First-principles data

formula & symmetry & case & method & remark & result & measured \\
\hline
HfTa2C3 & #139 & uniaxial strain ε = +1.6% along [100] & GGA-PBE & - & D(E) averaged from about 0.2 eV below to about 0.2 eV above EF 0.296 states/eV per atom; E_strain 4.059 meV/atom; uniaxial stress σ (positive in tension) 6.952 GPa & - \\
SbVAs2F2 & #187 & -4.5% biaxial strain in (0001), no Poisson relaxation & PBE+D3(BJ) & - & calculated bandgap energy 0.00 eV & - \\
LaNi3 & R-3m & -1% biaxial strain in the (0001) plane & GGA-PBEsol & - & lattice strain Δd/d0 of the (0001) planes 0.898 % & - \\
silver thioarsenite & #161 & under biaxial strain of -1.2% in the (0001) plane & r²SCAN & - & hole effective mass (harmonic mean over directions) 0.549 m_0; E_strain 0.616 meV/atom; average in-plane stress (tensile positive) -0.372 GPa & - \\
Ge2Si & I-4m2 & +1% biaxial strain in the (110) plane & GFN1-xTB (tight binding) & - & E_strain 1.621 meV/atom; average in-plane stress (tensile positive) 1.077 GPa & - \\
PdNiSi & F-43m & - & GGA-PBE & - & D(E) averaged from about 0.2 eV below to about 0.2 eV above EF 0.617 states/eV per atom; average Fermi velocity 6.586 10⁵ m/s & - \\
PbBeSSe & #25 & - & GGA-PBEsol & - & mean atomic volume 23.8 Å³/atom & - \\
rock-salt potassium bromide & #225 & - & r²SCAN & - & lattice parameter a 6.609 angstrom; mass density 2.739 g/cm3; average nearest-neighbour interatomic distance 3.304 angstrom & a = 6.6 Å (NaCl type, 298 K), density 2.75 g/cm³ (NaCl type, 293 K, X-ray) \\
L12 TiRh3 & - & - & GGA-PBE & - & mean atomic volume 14.2 Å³/atom & volume 13.96 Å³/atom (diffraction) \\
Al10P8SbAs & Pm & - & PET-MAD-S 1.6+D3(BJ) (machine-learned potential) & - & bulk modulus 76 GPa & - \\
WTaCSi & #160 & - & SevenNet-l3i5 (machine-learned potential) & - & mean atomic volume 13.5 Å³/atom & - \\
Hf3Nb3C4 & P3m1 & - & r²SCAN & - & mean atomic volume 14.3 Å³/atom & - \\
HgZn3S2Se2 & #156 & - & GGA-PBEsol & - & c13 43.09 GPa; c33 124.2 GPa; c44 21.56 GPa; Hill-averaged Poisson ratio 0.331; longitudinal sound velocity vl (polycrystalline) 4.168 km/s; polycrystalline transverse sound velocity 2.097 km/s & - \\
SnGeSeTe & #26 & +2% biaxial strain in (100), no Poisson relaxation & HSE03 & - & calculated Eg (direct) 1.032 eV & - \\
rock-salt zirconium monosulfide & - & - & revPBE & - & D(E) averaged from about 0.2 eV below to about 0.2 eV above EF 0.707 states/eV per atom; average Fermi velocity 7.843 10⁵ m/s & - \\
zinc-blende indium(III) arsenide & #216 & under biaxial strain of -1% in the (001) plane & GGA-PBE & - & mean atomic volume 29.1 Å³/atom & unstrained InAs (F-43m): volume 27.79 Å³/atom (diffraction) \\
PbTaTe3 & P63/mmc & at 3 GPa & GGA-PBEsol & - & dilatation ΔV/V -5.034 % & - \\
B3NP2 & #156 & under uniaxial strain of +1.5% in the [11-20] direction, other dimensions fixed & GGA-PBE & - & average electron effective mass 0.29 m_0 & - \\
Fe7Co5Ni2 & #10 & under biaxial strain of -1% in the (001) plane & LDA & - & D(E) averaged from about 0.4 eV below to about 0.4 eV above EF 0.967 states/eV per atom; DOS spin polarization near EF -70.04 %; largest atomic spin magnetic moment 2.820 Bohr magnetons & - \\
Li2Ca4ZnCd & #166 & - & GGA-PBEsol & - & lattice parameter a 5.331 angstrom; lattice constant c 26.15 angstrom; mass density 2.724 g/cm3; average nearest-neighbour interatomic distance 3.226 angstrom; minimum distance from Ca to its nearest neighbors 3.196 angstrom; first-shell Ca bond distance (max.) 3.768 angstrom & - \\
ordered WSe0.5Te1.5 & #6 & uniaxial strain ε = -1.5% along [010] & r2SCAN+D3(BJ) & - & D(E) averaged from about 0.4 eV below to about 0.4 eV above EF 0.216 states/eV per atom; E_strain 2.346 meV/atom; uniaxial stress σ (positive in tension) -1.909 GPa & - \\
Li2PdO2 & #71 & - & HSEsol & - & calculated bandgap energy 3.12 eV & - \\
iron monosilicide & #198 & constrained to the RuSi lattice & GGA-PBEsol & without LO-TO splitting & top zone-centre optical mode 350 cm^-1 & unstrained FeSi (cubic B20, P213): highest zone-centre phonon 454 cm⁻¹ (single crystal, 4 K, far-infrared reflectivity) \\
Si3Ge5 & Pmm2 & -0.75% biaxial strain in the (100) plane & r²SCAN & - & calculated Eg (direct) 0.778 eV & - \\
CdSnPAs & #160 & - & r²SCAN & doubtful: it includes the strain energy of another functional's geometry & heat of formation -0.14 eV/atom & - \\
ordered Ta0.5Nb0.5Te2 & - & 2D sheet & GGA-PBEsol & - & work function Φ 5.04 eV & - \\
BaSr2Hf3O9 & #164 & - & r²SCAN & - & heat of formation -3.73 eV/atom & - \\
hcp nickel & - & - & revPBE & - & frequency of the lowest Γ-point optical mode (negative values denote imaginary frequencies) 138.7 cm^-1 & - \\
ScZnAlC2 & P-4m2 & - & GGA-PBEsol & - & mass density 4.063 g/cm3; average nearest-neighbour interatomic distance 2.198 angstrom; lattice parameter a 3.651 angstrom; lattice constant c 4.946 angstrom; average of the 6 shortest interatomic distances from the Al site 2.302 angstrom & - \\
NbSSe & #187 & P-6m2 ordering, 5% unlike pairs & LDA & doubtful & D(E) averaged from about 0.4 eV below to about 0.4 eV above EF 0.699 states/eV per atom & - \\
CdBeSSe & #8 & - & GGA-PBE & - & heat of formation -0.69 eV/atom & - \\
SnGeO4 & Pmn21 & -1% biaxial strain in the (010) plane & WC & - & mean atomic volume 11.0 Å³/atom & - \\